GaW2P in P4mm by SOGGA11 → volume 15.3 Å³/atom
AsP3O4F4 in P1 by r2SCAN+D3(BJ) → calculated band gap 4.28 eV
SrK2SiS3Se in P1 by TASK → hole mass (harmonic mean over directions) 1.571 m_e
MgCdS2 in I-42d by HSE12s → calculated smallest direct gap 3.321 eV
NiAu2In4 in R-3m, on the lattice of PdAu2In4 by PET-OMat-S (machine-learned potential) (remark: without LO-TO splitting) → highest zone-center phonon frequency 187 cm-1
Al3Cu2Ag in P-3m1 by PET-MAD-S 1.6 (machine-learned potential) → elastic constant C11 160.4 GPa, elastic constant C12 101.0 GPa, elastic constant C13 80.17 GPa, elastic constant C33 157.5 GPa, elastic constant C44 5.36 GPa
D03-ordered triiron aluminide, +1% (001) biaxial strain by r2SCAN → calculated band gap 0.00 eV; vs experimental value: unstrained Fe3Al (Fm-3m): band gap = 0 eV (metallic, no gap)
Hg6SeTe5 in P-4m2 by WC → volume 33.9 Å³/atom
MgFePt2 in P4/mmm by EAM (force field) (remark: doubtful: it relaxed to a cell whose proportions differ from the given one's by over 8%) → lowest optical phonon at the zone centre (negative if imaginary) 69.04 cm⁻¹
Cu2Si in Fm-3m by LDA → elastic constant C44 48.17 GPa, Poisson's ratio (Hill average) 0.383, longitudinal speed of sound in a polycrystal 5.413 km/s, transverse speed of sound in a polycrystal 2.354 km/s, elastic Debye temperature 334.7 K
AuAgBa2Sb2 in P-6m2 by PET-OMat-S (machine-learned potential) (remark: without LO-TO splitting) → highest zone-center phonon frequency 139 cm-1
AlGaNi in F-43m by HISS (remark: without LO-TO splitting) → highest zone-center phonon frequency 289 cm-1
cubic Sr2Si in Fm-3m, -0.8% biaxial strain in the (001) plane by HSEsol → calculated band gap 0.67 eV
BeCN2 in I-42d, pressurized to 3 GPa by r2SCAN → change in volume -3.184 %
NbWS4 in P-6m2 by LDA → density of states within about 0.2 eV of the Fermi level 0.449 states/eV per atom
HgBaRbSb in F-43m, at the lattice parameters of KBaHgSb by r2SCAN → mean distance to the nearest neighbour 3.602 Å, mean distance from the Rb site to its 8 nearest neighbours 3.602 Å
B4N2PAs in P3m1, pressurized to 3 GPa by HISS → lowest optical phonon at the zone centre (negative if imaginary) 145.0 cm⁻¹
ZnBeIBr3 in P1 by rVV10 (remark: doubtful) → hole mass (harmonic mean over directions) 1.582 m_e
HfZrTi2Ni4Ge4 in Pm by r2SCAN (remark: doubtful) → mean electron effective mass 0.81 m_e
wurtzite aluminium antimonide by r2SCAN → lattice constant a 4.359 Å, lattice constant c 7.184 Å, density 4.179 g/cm³, mean distance to the nearest neighbour 2.675 Å, shortest distance from Al to its first shell of neighbours 2.675 Å, longest distance from Al to its first shell of neighbours 2.686 Å; vs experimental value: AlSb (F-43m): density = 4.26 g/cm³ (300 K)
In4NP3 in P-4m2 by PBEsol → calculated band gap 0.00 eV
Ta2GeP in Pc by PBEsol → bulk modulus 194 GPa
Cu4AlRh in P4/mmm by HSE06 → formation energy -0.08 eV/atom
Nb2TaZrN4 in Pmm2 by LAK (remark: doubtful: it includes the strain energy of another functional's geometry) → formation energy -1.26 eV/atom
CaGe4O9 in C2 by PBEsol → elastic Debye temperature 444.6 K
PtSnV2S8 in P3m1 by PBEsol+U+SOC → largest spin moment on one atom 1.278 μB, largest orbital moment on one atom, in size 0.013 μB
NbSrP2O8 in C2/m by HSE06 → density of states within about 0.4 eV of the Fermi level 0.174 states/eV per atom
Ge5SSeTe3 in Cm, +2% biaxial strain in the (001) plane by PBEsol → energy relative to the unstrained cell 4.267 meV/atom, mean in-plane stress, positive in tension 1.400 GPa
silicon(IV) oxide in R32, pressurized to 20 GPa by HSE06 → volume 12.0 Å³/atom; vs experimental value: SiO2 (P3221) at ambient pressure: volume = 12.56 Å³/atom (diffraction)
Cu3Au-type PbPt3 by LAK → volume 18.4 Å³/atom; vs experimental value: volume = 16.71 Å³/atom (diffraction)
ZrHfCO in R3m by PBEsol → density of states within about 0.2 eV of the Fermi level 0.126 states/eV per atom, shear modulus (Hill average) 125.6 GPa, Young's modulus (Hill average) 315.5 GPa, elastic constant C11 421.8 GPa, elastic constant C12 95.87 GPa, elastic constant C13 116.5 GPa
CaTaNO2 in P4mm by mBJ → mean electron effective mass 0.72 m_e